DFT results

Q: What does r²SCAN give for Lu₂PbSrO₆ (P2₁, monoclinic)?
A: The magnetic moment is 0.00 μ_B/atom.

Q: What does GGA-PBE give for diiron nitride (Pnnm, orthorhombic)?
A: The cell volume per atom is 9.4 Å^3/atom.
Measurements on Fe2N (P-31m) find a volume of 9.75 Å³/atom (diffraction).

Task: estimate the r²SCAN result for CsRbAg2H4 (I-4).
Answer: cell volume per atom 18.6 Å^3/atom

Q: What does r²SCAN+rVV10 give for Ge₂Te₃ (P1, triclinic)?
A: The magnetic moment is 0.00 μ_B/atom.

Q: What does r²SCAN+U give for Mn₂Cs₃O₅ (I2₁3, cubic)?
A: The ΔE_f is -1.62 eV/atom.

Task: estimate the r²SCAN+rVV10 result for ThI3F (C2/m).
Answer: ρ 5.57 g/cm3, decomposition energy ΔE_d (compound minus competing phases) 76 meV per atom and cohesive energy per atom 4.41 eV/atom

Q: What does GGA-PBE give for VSr₃O₄F (I4/mcm, tetragonal)?
A: The ρ is 4.85 g/cm3, the decomposition energy ΔE_d (compound minus competing phases) is 116 meV per atom, the cohesive energy per atom is 5.42 eV/atom and the N(E_F) is 0.06 per eV per atom.

Task: estimate the r²SCAN result for Pb₂AgLiF₆ (P2₁/c, monoclinic).
Answer: ΔE_f -2.36 eV/atom

Q: What does r²SCAN+rVV10 give for AgCs₂PS₄ (Fddd, orthorhombic)?
A: The cell volume per atom is 31.1 Å^3/atom.

Q: What does r²SCAN give for Ag₃O₂ (Immm, orthorhombic)?
A: The ρ is 8.31 g/cm3, the decomposition energy ΔE_d (compound minus competing phases) is 50 meV per atom, the cohesive energy per atom is 2.96 eV/atom and the N(E_F) is 0.28 per eV per atom.

Q: What does r²SCAN+U give for SrMnO3 (P63/mmc)?
A: The ΔE_f is -2.50 eV/atom.

Task: estimate the r²SCAN result for SnInS₂ (R3̄m, rhombohedral).
Answer: cell volume per atom 23.4 Å^3/atom